First-principles data

| Formula | Space group | System | Functional | Remark | Result | expt. |
|---|---|---|---|---|---|---|
| RbNaH2Cl4 | I422 | - | DFT-PBEsol | doubtful | directionally averaged hole effective mass (harmonic mean) 1.303 m_0 | - |
| 2H-gallium(III) phosphide | - | - | DFT-r2SCAN | - | volume per atom 20.3 A^3/atom | GaP (F-43m): volume = 20.24 Å³/atom (diffraction) |
| Ca2ZnO3 | P-3m1 | - | DFT (LDA) | - | static dielectric constant κ 18.9 | - |
| scandium arsenate | P2_1/c | - | DFT-PBEsol | - | mean long-wavelength refractive index 2.235 | - |
| Cs3Rb3H3BrCl2 | Cm | - | PET-MAD-S 1.6 (machine-learned potential) | - | volume per atom 35.4 A^3/atom | - |
| HgZn5S4Te2 | R3 | - | Stillinger-Weber (force field) | - | lowest zone-centre optic mode frequency (negative when imaginary) 73.10 cm^-1 | - |
| Ru2ZnAl3 | Cmmm | - | DFT-r2SCAN | - | volume per atom 13.5 A^3/atom | - |
| Au4BC | P4/mmm | - | DFT-r2SCAN | - | volume per atom 15.1 A^3/atom | - |
| ZrRuAuZn | I-4m2 | - | DFT-r2SCAN | - | volume per atom 16.3 A^3/atom | - |
| Hf2TaNbSi2 | Immm | - | DFT-HSE06 | - | calculated band gap 0.00 eV | - |
| MgBeCd4Se2Te4 | C2 | under uniaxial strain of +1% in the [010] direction | DFT-r2SCAN | - | longest Cd bond length in the first coordination shell 2.827 Å; mean strain normal to the load axis -0.381 % | - |
| TiNiSi4 | P4/mmm | - | DFT-r2SCAN | - | ρλ figure of merit for c-axis transport 14.14 10⁻¹⁶ Ω m² | - |
| LaYCoNiSe6 | R3 | - | DFT-PBEsol | - | calculated band gap 0.00 eV | - |
| HgZnSe2 | P-4m2 | at 4.5 GPa | DFT (LDA) | - | volume per atom 23.1 A^3/atom | - |
| orthorhombic tridymite (silicon dioxide) | C222_1 | under uniaxial strain of +1.6% in the [100] direction, other dimensions fixed | DFT-HSE06 | - | calculated direct band gap 7.369 eV; E_strained − E_unstrained 0.911 meV atom⁻¹; tension-positive uniaxial stress 1.175 GPa | unstrained SiO2 (P42/mnm): optical gap = 8.75 eV (single crystal, 290 K, optical absorption threshold) |
| Rb2ZnSiTe4 | I-42m | - | OFR2 | - | directionally averaged hole effective mass (harmonic mean) 0.721 m_0 | - |